rock-salt HfC (Fm-3m, no. 225), at 10 gigapascals by DFT (PBEsol) -> cell volume per atom 11.8 Å3/atom
Al₂AsSb (R3m, no. 160), biaxial ε_∥ = +1.6%, (0001) plane by PBE+D3 -> direction-averaged hole mass m_h (harmonic mean) 0.177 m0, mean in-plane stress σ_∥ (positive = tensile) 1.950 GPa
Ag₆InSn (Pmm2, no. 25), biaxial ε_∥ = +0.5%, (100) plane by DFT-LDA -> density of states within about 0.2 eV of the Fermi energy 0.310 states/eV per atom, energy difference ΔE with respect to the unstrained lattice 0.437 meV per atom, mean in-plane stress σ_∥ (positive = tensile) 0.761 GPa
TiF₂Br₂ (Cmmm, no. 65) by PBE+D3(BJ) -> distance from titanium to the furthest atom in its first coordination sphere 1.955 Å
Ba₂ZrTiO₆ (P4/mmm, no. 123), biaxial ε_∥ = +2%, (100) plane by DFT-LDA -> average electron effective mass 0.60 m0
Y₂ScGaN₄ (R-3m, no. 166), using the Y₂ScInN₄ cell parameters by PBE0 -> calculated energy band gap 2.32 eV
WReS₂Te₂ (P-6m2, no. 187), at 6 gigapascals by PBE+D3(BJ) -> density of states within about 0.2 eV of the Fermi energy 0.353 states/eV per atom
CdZnSnO4 (Pmma) by MACE-MPA-0+D3(BJ) (machine-learned potential) (remark: without LO-TO splitting) -> ω_max(Γ) 652 cm-1
Sr₂RuBiO₆ (Fm-3m, no. 225) by DFT (PBEsol) (remark: not the ground state) -> crystallographic density D_x 6.631 g/cm3, average nearest-neighbor distance 2.170 Å, a 8.350 Å
Pt₂NI (P-4m2, no. 115) by DFT (PBEsol) -> a 3.346 Å, crystallographic density D_x 12.05 g/cm3, average nearest-neighbor distance 2.210 Å
WMoO6 (Pc) by HSE06@PBE -> calculated energy band gap 3.40 eV
Ge₃Si₃N₈ (Pm, no. 6), uniaxial strain ε = -1.5% along [010] by DFT-LDA (remark: doubtful) -> direction-averaged hole mass m_h (harmonic mean) 8.486 m0
Ti (Im-3m, no. 229) by r2SCAN meta-GGA -> density of states within about 0.2 eV of the Fermi energy 2.233 states/eV per atom, average Fermi velocity 3.003 10⁵ m/s
BaTaO₃ (Pm-3m, no. 221), using the BaPaO₃ cell parameters by DFT (PBEsol) -> bulk modulus B_0 43 GPa
Ag₃CuIn₂Sn₂ (Pm, no. 6), biaxial ε_∥ = +0.8%, (100) plane by DFT (PBE) (remark: doubtful) -> energy difference ΔE with respect to the unstrained lattice 0.506 meV per atom
Li₈GeO₆ (R-3, no. 148) by GLLB-SC -> calculated direct band gap 7.215 eV
PbSiGe₂ (P3m1, no. 156), shear strain of +1.2% between the [11-20] and [1-100] directions by DFT (PBEsol) -> average nearest-neighbor distance 2.490 Å, distance from germanium to the closest atom in its first coordination shell 2.413 Å, distance from germanium to the furthest atom in its first coordination sphere 2.724 Å
CrOCl, sheet by RPBE+U -> net spin moment 1.00 μ_B/atom
LiVSe₂ (R-3m, no. 166), at 2 gigapascals by DFT (PBEsol) -> a 3.612 Å, cell parameter along the c axis 18.43 Å, crystallographic density D_x 5.162 g/cm3, average nearest-neighbor distance 2.563 Å, distance from lithium to the closest atom in its first coordination shell 2.648 Å, distance from lithium to the furthest atom in its first coordination sphere 2.648 Å
MnFeB₂ (P2₁/m, no. 11), biaxial ε_∥ = +1%, (001) plane by LAK -> net spin moment 1.11 μ_B/atom; vs lab value: unstrained MnFeB2 (alloy, Pnma): saturation moment per atom 0.6816 μB (magnetometry)
Co₂InNi (Cmmm, no. 65) by revTPSS -> net spin moment 0.75 μ_B/atom
CsLaCl4 (R-3m), at 3 GPa by HSE06 hybrid DFT -> calculated direct band gap 6.202 eV
TiMnGa₂ (Cmmm, no. 65), biaxial ε_∥ = +1.5%, (001) plane by DFT-LDA -> density of states within about 0.2 eV of the Fermi energy 0.720 states/eV per atom, spin polarization near E_F 8.14 %, max. atomic spin moment m_s 2.311 μB
zinc-blende SiGe (F-43m) by DFT (PBE) -> calculated direct band gap 1.284 eV
ReAsF (P-6m2, no. 187) by rev-vdW-DF2 (remark: doubtful; without LO-TO splitting) -> ω_max(Γ) 413 cm-1
HfWO5 (Pmn21) by revTPSS -> calculated energy band gap 1.02 eV
LiCaInF₆ (P-31c, no. 163) by DFT (PBE) -> E_form -3.09 eV/atom
HoGdAl6 (P63/mmc) by PBE+U -> a 6.132 Å, cell parameter along the c axis 9.588 Å
HfSnO₄ (P-4m2, no. 115) by DFT (PBEsol) -> cell volume per atom 11.2 Å3/atom
CoNiB (Ima2), -0.8% biaxial strain in the (001) plane by DFT (PBEsol) -> distance from cobalt to the furthest atom in its first coordination sphere 2.644 Å, strain component in the direction normal to (001) 0.776 %
Lu₂CoZn₄Pb₄ (Pmm2, no. 25) by DFT (PBE) -> density of states within about 0.4 eV of the Fermi energy 0.499 states/eV per atom
wurtzite AlP, at 0.5 gigapascals by PBE+D3 (remark: without LO-TO splitting) -> ω_max(Γ) 438 cm-1